Computed values

Task: estimate the rVV10 result for NbWTe4 (space group P2/m).
Answer: V/N 27 Å^3/atom

Task: estimate the HSE06 result for triclinic AgZn2I5 (space group P1, No. 1).
Answer: computed energy gap 3.5 eV

Q: What does r²SCAN give for tetragonal Ba3W2N6 (space group I4/mmm, No. 139)?
A: The ΔH_f is -1.0 eV per atom.

Q: What does optB86b-vdW give for HgMg4S2Te3 (space group R3m) (remark: doubtful: it includes the strain energy of another functional's geometry)?
A: The ΔH_f is -0.9 eV per atom.

Task: estimate the r²SCAN result for tetragonal Ba4Zn (space group I4/m, No. 87).
Answer: lowest zone-center optical phonon frequency (negative if imaginary) 39.74 1/cm

Q: What does PET-MAD-S 1.6+D3(BJ) (machine-learned potential) give for trigonal HfRuI6 (space group P-31m, No. 162) (+1.5% biaxial strain in (0001), no Poisson relaxation)?
A: The E_strained − E_unstrained is 1.527 meV atom⁻¹ and the mean biaxial stress (tension positive) is 0.438 GPa.

Q: What does HSE06 give for wurtzite GaP (under 1 GPa)?
A: The computed energy gap is 2.2 eV.
Measurements on GaP (P63mc) find a band gap of 2.19 eV (nanostructure, film, 10 K, photoluminescence excitation).

Q: What does PBEsol give for rhombohedral TlAsF6 (space group R-3m, No. 166) (at the lattice parameters of TlSbF6)?
A: The lowest zone-center optical phonon frequency (negative if imaginary) is 10.33 1/cm, the relative permittivity ε_r (electronic contribution, averaged over directions) is 2.284, the direction-averaged n(0) is 1.511 and the birefringence (n_e − n_o) is 0.031.

Task: estimate the SOGGA result for tetragonal LaFe2In2B (space group P4/mmm, No. 123).
Answer: average DOS within approximately ±0.2 eV of the Fermi level 0.706 states/eV per atom

Task: estimate the AM05 result for Zr6Al2GaC3 (space group C2/m).
Answer: average DOS within approximately ±0.4 eV of the Fermi level 0.417 states/eV per atom

Task: estimate the PET-OMat-S (machine-learned potential) result for tetragonal Au4Zn3 (space group I4/mmm, No. 139).
Answer: V/N 17 Å^3/atom

Task: estimate the rVV10 result for rhombohedral Si3H12GaN (space group R3m, No. 160) (remark: doubtful).
Answer: directionally averaged hole effective mass (harmonic mean) 2.262 mₑ

Task: estimate the AK13 result for tetragonal TiSi3C4 (space group P-4m2, No. 115).
Answer: directionally averaged hole effective mass (harmonic mean) 0.710 mₑ

Task: estimate the HSE06 result for Mg2Cd2S3Se (space group R3m).
Answer: computed energy gap 2.3 eV

Task: estimate the r²SCAN result for cubic LiAg3TiSe4 (space group P-43m, No. 215).
Answer: electron band mass 1.75 mₑ

Q: What does WC give for cubic TiPtCoAl (space group F-43m, No. 216) (remark: not the ground state)?
A: The average DOS within approximately ±0.2 eV of the Fermi level is 0.773 states/eV per atom, the mean magnitude of the group velocity on the Fermi surface is 2.179 10⁵ m/s, the spin polarization near the Fermi level is -11.85 % and the maximum spin magnetic moment on a single atom is 1.263 μB.